Computed values

We ran ωB97X-D3(BJ) on gaseous Y(OH) (name: hydroxoyttrium) and found that its mode 1 harmonic frequency (4 modes sorted low to high) is 321 1/cm, its mode 2 harmonic frequency (4 modes sorted low to high) is 333 1/cm, its mode 3 harmonic frequency (4 modes sorted low to high) is 680 1/cm and its mode 4 harmonic frequency (4 modes sorted low to high) is 3994 1/cm.
We ran PBEsol on HSE06 geometries on an O vacancy with added F (charge +1; 2.6 Å into the amorphous In3GaZn2O8 from the interface; nearest its centre are F at 0.0 Å, In at 2.1 Å and In at 2.4 Å) in a stack of amorphous Al2O3 on amorphous In3GaZn2O8 (remark: atoms' shifts narrowly missed their lab check; one small model of the interface) and found that its initial-state O 1s BE shift due to the defect for the atom with the higher of 2 distinct values 2.8 Å from its center is 0.64 eV, its defect-induced initial-state Zn 2p CLS of a single atom at 3.1 Å from the centre of the defect is 0.22 eV, its defect-induced initial-state O 1s CLS of a single atom at 3.1 Å from the centre of the defect is 0.31 eV, its defect-induced initial-state O 1s CLS of a single atom at 3.2 Å from the centre of the defect is 0.26 eV, its defect-induced initial-state Zn 2p CLS of a single atom at 3.2 Å from the centre of the defect is 0.21 eV and its defect-induced O 1s BE shift without final-state effects (mean of 2 atoms 3.3 Å from the defect center, lower signed value of the 2 site types there) is 0.27 eV.
When an In atom (neighbours O at 2.05, 2.12, 2.15 and 2.35 Å; nearest metal In at 3.25 Å; 1.46 Å from the defect) with the most spin in its sphere at an O vacancy (charge +1; the missing O was bonded to 3 In; nearest metals In at 1.5 Å, In at 1.9 Å, In at 3.4 Å, Zn at 3.5 Å and In at 3.5 Å) in amorphous oxide of In and Zn in the atomic ratio 2:1 is calculated with r²SCAN (remark: not checked against measurements; a learned potential made the glass; it may ionize in a larger cell; this method's Ga and In couplings were 30 to 70% too small in two measured radicals; the isotropic part lacks core polarization; this form is never the stable one in HSE06), the a$_{iso}$(¹¹⁵In) is 2166 MHz, the principal hyperfine parameter A$_{ii}$ of ¹¹⁵In (smallest in magnitude) is 2091 MHz, the intermediate-magnitude principal value of the ¹¹⁵In hyperfine tensor is 2095 MHz and the largest-magnitude principal value of the ¹¹⁵In hyperfine tensor is 2311 MHz.
When a free-standing 1.65 nm diameter [10-10] nanowire of Os (space group P63/mmc) (72 atoms per repeat) is calculated with PBEsol on rescaled r2SCAN geometries (remark: this method missed its lab check on elements' work functions), the electron work function is 4.99 eV.
When O interstitial in amorphous In-Ga-Zn-O (In:Ga:Zn = 5:1:6) (at a site where it rests at charge 0 as a peroxide ion, with O bonded to Zn at 2.15 Å, In at 2.26 Å, Zn at 2.45 Å, and O bonded to Zn at 2.01 Å, In at 2.23 Å, Ga at 2.32 Å) is calculated with r²SCAN (remark: a learned potential made the glass; not checked against measurements, and a related check on crystals missed; a single hole may be bound too weakly; one site in one model; includes a lasting rearrangement of the glass), the U_eff is -0.37 eV.
We ran r2SCAN-D4//ωB97X-D3(BJ) on the gas-phase dissociative electron attachment e⁻ + Rh(acac)(C2H4)2 → Rh(C2H4)2⁻ + acac (acac: acetylacetonato) (remark: not checked against measurements) and found that its thermodynamic threshold energy at 0 K is 2.74 eV.
When the aqueous cleavage of the Si-H bond of SiH(SiH3)2-H (a cluster model of silicon) by F⁻ with NH4⁺ (3 further explicit waters, etchant at 1 mol/L, its parts already together, associative path) is calculated with r2SCAN-D4/SMD//B3LYP-D4 (remark: this method missed its lab check), the activation free energy at 25 °C (largest rise from the reactants or any earlier minimum) is 88.1 kJ/mol and the common logarithm of the transition-state theory (TST) rate per bond per second with 1 molar pre-associated etchant at 25 °C is -2.6.
When yttrium-doped Hf$_{0.5}$Zr$_{0.5}$O$_2$ in the polar Pca2_1 phase, Y on 6.25% of cation sites with compensating V_O on 1.56% of O sites ((111) film at 0% biaxial strain, one quasi-random Hf15Zr15Y2O63 cell, uniform polarization reversal with the polar and spacer layers swapping roles) is calculated with HSE06 on r2SCAN+rVV10 geometries, the computed E$_g$ (at the transition state) is 5.22 eV.
We ran transition-state theory on PBEsol on a Ru self-adatom on Ru(0001) with 25 at.% Cr in the outermost layer (remark: not checked against measurements; functionals disagree on its spin; the added element's arrangement is assumed) and found that its jump rate per path along the easiest diffusion direction at 25 °C is 0.00037 s⁻¹, its jump rate per path along the easiest diffusion direction at 100 °C is 0.57 s⁻¹, its jump rate per path along the easiest diffusion direction at 250 °C is 2500 s⁻¹ and its jump rate per path along the easiest diffusion direction at 400 °C is 250000 s⁻¹.
When randomly placed N vacancies in ZrN (space group Fm-3m) (5.8 per 100 lattice sites, or 12% of the N sites) is calculated with GGA-PBEsol, the shortest N–N distance is 3.19 angstrom, the smallest separation between any nitrogen atom and its nearest zirconium neighbour is 2.19 angstrom and the shortest Zr–Zr distance is 3.08 angstrom.
We ran r²SCAN on interstitial H at the metastable form of the Σ5 (310)[001] symmetric tilt grain boundary in θ-CuAl2 (most stable interstitial site, one solute atom per 0.91 nm²) (remark: not checked against measurements; a lower structure may exist) and found that its solute segregation energy from a bulk interstitial position in CuAl$_2$ (negative for binding) is -0.27 eV.
We ran r2SCAN+rVV10 on pseudomorphic Mg/Hf(0001) (2 monolayers) (remark: the slab's magnetism may be an artefact) and found that its work function, φ is 4.15 eV, its nearest-neighbour distance between first-layer atoms and substrate Hf atoms is 3.22 angstrom and its top-layer spin magnetic moment per atom (Hirshfeld, absolute value) is 0.00 Bohr magnetons.
When aqueous [ZrF6]²⁻ (octahedral, singlet) is calculated with ωB97M-V/SMD//B3LYP-D4 with no outer waters, the Zr charge in Knizia's intrinsic atomic orbital scheme is 1.86 e and the mean IAO partial charge on the F ligands is -0.64 e.
We ran HSE06 on r2SCAN geometries on an O atom (bonded to 2 In and 2 Ga at 1.91 to 2.33 Å) in amorphous In-Ga-Zn-O (In:Ga:Zn = 1:2:1) (defect-free, quenched sample 1) (remark: such values missed their lab check; a learned potential made the glass) and found that its C_Q(¹⁷O) is -1.56 MHz.
We ran transition-state theory on rev-vdW-DF2//r2SCAN+rVV10 on (cyclopentadienyl)tris(dimethylamido)hafnium adsorbed on a full inhibitor layer of CF3COOH (bound by CF3COOH → C2O2F3* + ½ H2; 6.1 per nm²), less one molecule per cell, on bare Cu(111) surface (1.48 nm² cell) (remark: not checked against measurements; the adsorbed precursor is ionized, so this holds only at about one per cell; with estimated vibrations) and found that its Arrhenius activation energy of molecular desorption at 250 °C is 0.83 eV, its log10[k$_{des}$,mol (s⁻¹)] at 150 °C is 9.1, its log10[k$_{des}$,mol (s⁻¹)] at 250 °C is 11.1 and its log10[k$_{des}$,mol (s⁻¹)] at 350 °C is 12.3.
When the gas-phase reaction Zn(OiPr)2 + NH3 → Zn(NH2)(OiPr) + iPrOH is calculated with transition-state theory on PBE0-D3(BJ) (remark: not checked against measurements; the saddle lies below the separated products; the reactants first form a complex; the barrier from the reactants' complex may be much higher), the base-10 logarithm of the per-molecule reaction rate in s⁻¹ at 200 °C and p(co-reactant) = 100 Pa is 2.9, the base-10 logarithm of the per-molecule reaction rate in s⁻¹ at 300 °C and p(co-reactant) = 100 Pa is 2.8 and the base-10 logarithm of the per-molecule reaction rate in s⁻¹ at 400 °C and p(co-reactant) = 100 Pa is 2.7.
We ran PBEsol on HSE06 geometries on the cobalt interstitial in monoclinic hafnium oxide (charge +2, spin 1/2, about Ci symmetry) and found that its total net spin on cobalt atoms is 0.95 electrons, its total net spin on hafnium atoms is -0.01 electrons and its total net spin on oxygen atoms is 0.06 electrons.
When an In atom (bonded to 5 O at 2.04 to 2.28 Å) in amorphous oxide of In and Zn in the atomic ratio 1:1 (defect-free, quenched sample 3) is calculated with LAK on r2SCAN geometries (remark: such values missed their lab check, which had only other elements; a learned potential made the glass), the ¹¹⁵In quadrupole coupling C_Q (eQV_zz/h) is -381 MHz.
We ran r2SCAN+rVV10//rev-vdW-DF2 on the (100) surface of NiAl (nickel monoaluminide) (space group Pm-3m) (outer planes as cut: Ni/Al/Ni/Al at depths of 0.0/1.4/2.9/4.3 Å) (remark: not checked against measurements) and found that its workfunction is 4.66 eV. Experimentally, NiAl (CsCl structure (B2), Pm-3m) has a work function of 4.81 eV ((110) face, photoemission low-energy cutoff).
When the migration of one CH$_3$CH(CH$_2$)CH$_3$ group from surface-bound Al(CH$_3$CH(CH$_2$)CH$_3$)3Cl to surface-bound RuCl(CO)$_3$ to produce Al(CH$_3$CH(CH$_2$)CH$_3$)2Cl* and Ru(CH$_3$CH(CH$_2$)CH$_3$)Cl(CO)$_3$* on the Al-terminated RuAl(100) slab is calculated with harmonic transition-state theory on optB88-vdW//rev-vdW-DF2 (remark: the same calculation in rev-vdW-DF2 missed its lab check on barriers; a much lower path may exist), the log10 of the forward rate constant in site⁻¹ s⁻¹ at 200 °C and unit coverages is -7.3, the log10 of the forward rate constant in site⁻¹ s⁻¹ at 300 °C and unit coverages is -3.8, the log10 of the forward rate constant in site⁻¹ s⁻¹ at 400 °C and unit coverages is -1.3 and the common logarithm of the rate constant of the back reaction in s⁻¹ per site, at 300 °C and unit coverages is -0.7.
We ran ωB97M-V without VV10//ωB97X-D3(BJ) on gaseous SnH2(vinyl) (name: dihydrido(vinyl)tin) (remark: not checked against measurements) and found that its orientationally averaged static electronic polarizability is 10.7 Å³.
We ran B2GP-PLYP-D3(BJ)//ωB97X-D3(BJ) on gaseous GeI (name: iodogermylidyne radical) (remark: not checked against measurements) and found that its vertical ionization energy is 7.19 eV, its adiabatic ionization energy is 7.14 eV and its electron affinity E(optimized neutral) − E(optimized anion) is 1.44 eV.
We ran transition-state theory on ωB97M-V//r2SCAN+rVV10 on the reaction O-H* + MoOCl4 → O-MoOCl3* + HCl on hydroxylated α-cristobalite SiO$_2$(101) (4.9 single silanols/nm²) (1.63 nm² cell, gas at 10 Pa) (remark: r2SCAN+rVV10 missed its lab check on sticking probabilities; a lower path may exist) and found that its common logarithm of the net per-site reaction rate in s⁻¹ at 150 °C, competition from other reactions ignored is 0.7, its common logarithm of the net per-site reaction rate in s⁻¹ at 250 °C, competition from other reactions ignored is 0.5, its common logarithm of the net per-site reaction rate in s⁻¹ at 350 °C, competition from other reactions ignored is 0.3 and its common logarithm of the net per-site reaction rate in s⁻¹ at 450 °C, competition from other reactions ignored is 0.3.
We ran HSE06 (relaxed in HSE06) on H interstitial in amorphous In-Ga-Zn-O (In:Ga:Zn = 4:1:1) (remark: a learned potential made the glass; probably too shallow; leaves out levels buried in the valence band) and found that its site-to-site standard deviation of the filled Kohn-Sham H level, q = -1 is 0.12 eV.
We ran scalar-relativistic CCSD(T) on the isolated neutral Al–Te diatomic system (lowest electronic state found, relative to the separate atoms) (remark: not checked against measurements) and found that its pair interaction energy at an interatomic distance of 0.2 Å is 11795.7 eV, its pair interaction energy at an interatomic distance of 0.25 Å is 7281.4 eV, its pair interaction energy at an interatomic distance of 0.3 Å is 4855.1 eV, its pair interaction energy at an interatomic distance of 0.35 Å is 3378.6 eV, its pair interaction energy at an interatomic distance of 0.4 Å is 2385.8 eV and its pair interaction energy at an interatomic distance of 0.45 Å is 1725.9 eV.
When a Ti atom (bonded to 5 N at 1.99 to 2.25 Å and 1 O at 2.06 Å; bonded to the added N; in the electrode's outer plane) at interstitial N (1.2 Å outside the electrode's outer plane) in a stack of amorphous HfO2 between TiN(001) electrodes with 5.2 more O per nm² is calculated with PBEsol ΔSCF on r2SCAN geometries (remark: atoms' shifts narrowly missed their lab check; one small model of the interface; the stack has a lower, rebuilt form; includes a wider rearrangement of the stack), the defect-induced shift in the Ti 2p binding energy of the same atom is -0.33 eV, the initial-state component of the Ti 2p CLS vs. the same atom in the defect-free cell is -0.36 eV and the final-state contribution to the Ti 2p core-level shift relative to the same atom without the defect is 0.03 eV.
We ran ωB97X-D3(BJ) on the metathesis reaction Nb(CH$_3$)$_3$Cl$_2$ + Si$_2$H$_6$ → NbH(CH$_3$)$_3$Cl + SiH$_3$SiH$_2$Cl in the gas phase and found that its length of the newly formed Nb–H bond in the first product is 1.72 angstrom, its Nb–H Mayer bond order in the first product (new bond) is 0.94, its q_Nb (Hirshfeld, product 1) is 0.75 e, its Si–Cl internuclear separation for the new bond in the second-listed product is 2.06 angstrom, its Mayer bond order (MBO) of the newly formed Si–Cl bond in the second product is 1.11 and its net charge on the second product's reaction-site silicon from Hirshfeld population analysis is 0.25 e.
We ran ωB97M-V//PBE0-D3(BJ) on the gas-phase reaction AlMe2(tBu) → AlHMe2 + Me2C=CH2 (remark: not checked against measurements) and found that its heat of reaction at 298 K (ΔH, negative if exothermic) is 87.7 kJ/mol, its reaction free energy at 298 K and 1 bar is 42 kJ/mol, its reaction free energy at 500 K and 1 bar is 9 kJ/mol and its reaction free energy at 700 K and 1 bar is -24 kJ/mol.
When an O atom (bonded to 3 In and 1 Zn; 3.09 Å from the defect) at an O vacancy (charge +2; the missing O was bonded to 2 In and 2 Ga; nearest metals Ga at 2.3 Å, In at 2.3 Å, Ga at 2.6 Å, In at 2.6 Å and In at 3.4 Å) in amorphous In-Ga-Zn-O (In:Ga:Zn = 4:2:3) is calculated with r²SCAN (remark: not checked against measurements; a learned potential made the glass; without the cell's charged background, about 0.2 eV higher per unit of positive charge; with the core hole its sign may differ), the O 1s XPS binding energy shift (initial-state approximation) referenced to the mean of all O sites in the defect-free film is 0.01 eV and the change in the atom's initial-state O 1s binding energy on introducing the defect is 0.22 eV.
When the decomposition of surface-bound C$_2$H$_4$ to surface-bound CH$_2$CH and H on Ir(111) with 3.9 coadsorbed C atoms per nm² (1.03 nm² cell) is calculated with r2SCAN+rVV10//rev-vdW-DF2 (remark: the same calculation in rev-vdW-DF2 missed its lab check on clean surfaces' barriers; the search may have missed a lower arrangement of the layer; any barrier to entering the layer is left out), the apparent activation barrier, referenced to the gas-phase reactant is -0.97 eV.
When the reaction Ga(acnac)2* + F* → Ga vacancy + GaF(acnac)2(g) (acnac = 4-iminopent-2-en-2-olate) at a top Ga atom (originally bonded to 3 F and 2 O) on (010) surface of fluorinated β-Ga$_2$O$_3$, 11.6 F atoms/nm² (1.37 nm² cell) is calculated with HSE06-D3(BJ)//r2SCAN+rVV10 (remark: not checked against measurements; a state may be metastable; the surface is metastable, as it has a lower form), the desorption energy (E$_{des}$) of the etch product is 4.96 eV.
When the reaction Si-H + HCl → Si-Cl + H2 of one molecule with one Si-H bond in hydrogenated a-SiCN containing 39 atom % H (Si$_{36}$N$_{22}$C$_{28}$H$_{54}$ supercell) (at one 1.5 Å bond picked as typical, with the attacked Si bonded to 1 H, 1 N and 2 C, and the leaving H to 1 Si, at the transition state) is calculated with r2SCAN+rVV10 (remark: the glass is a bond-switching model), the imaginary frequency (rest of the glass fixed) is 303 1/cm, the Si(attacked)–H(leaving) distance is 1.90 angstrom, the Si···Cl separation of the attacked centre and the guest molecule's Cl is 2.75 angstrom, the distance between the Cl of the molecule and the transferred H is 1.97 angstrom and the distance between the leaving H and the transferred H is 0.81 angstrom.